First-principles data

Formula & Space group & Case & Theory & Remark & Result & observed \\
\hline
Hf3N8Ti5 & P2/m & - & LDA & - & density of states within about 0.4 eV of the Fermi level 0.396 states/eV per atom & - \\
C14 Laves phase TiFe2 & P63/mmc & - & LDA & - & density of states within about 0.4 eV of the Fermi level 1.464 states/eV per atom; spin polarisation near the Fermi level -8.84 %; largest spin moment on one atom 0.914 μB & ordered moment 1.4 μB (for Fe, the largest, on the 6h site, at 4 K) \\
Au2In3Pd & Cmmm & -2% isotropic strain within the (100) plane & PBEsol & doubtful & density of states within about 0.4 eV of the Fermi level 0.368 states/eV per atom; energy relative to the unstrained cell 6.528 meV/atom & - \\
CuO2Sn & Pm & - & PBE+U+D3 & - & density of states within about 0.4 eV of the Fermi level 0.359 states/eV per atom & - \\
Al4Ir2MnNi & Cmmm & - & PBEsol & - & density of states within about 0.4 eV of the Fermi level 0.444 states/eV per atom; spin polarisation near the Fermi level -32.95 %; largest spin moment on one atom 1.161 μB & - \\
Ba3O9Ru2Ta & P4/mmm & - & LDA & not the ground state & density of states within about 0.4 eV of the Fermi level 0.554 states/eV per atom; spin polarisation near the Fermi level -2.74 %; largest spin moment on one atom 0.296 μB & - \\
NbO8Ti3 & P6_3mc & - & revPBE & doubtful & density of states within about 0.4 eV of the Fermi level 0.331 states/eV per atom & - \\
HfMn2O9Sr3 & P4mm & -1.5% isotropic strain within the (001) plane & PBEsol & - & density of states within about 0.4 eV of the Fermi level 0.304 states/eV per atom; spin polarisation near the Fermi level -19.50 %; largest spin moment on one atom 2.632 μB; energy relative to the unstrained cell 2.174 meV/atom; mean in-plane stress, positive in tension -2.598 GPa & - \\
Co2Ni2Si7Sn & Fmm2 & constrained to the Co2Ni2Si7Ge lattice & r2SCAN & - & density of states within about 0.4 eV of the Fermi level 0.175 states/eV per atom & - \\
NbMoN2 & Pmma & - & rev-vdW-DF2 & - & density of states within about 0.4 eV of the Fermi level 0.439 states/eV per atom & - \\
VNbC2 & R-3m & - & WC & - & density of states within about 0.4 eV of the Fermi level 0.453 states/eV per atom & - \\
Ge11Sn3 & Cm & - & r²SCAN+D3(BJ) & - & density of states within about 0.4 eV of the Fermi level 0.034 states/eV per atom & - \\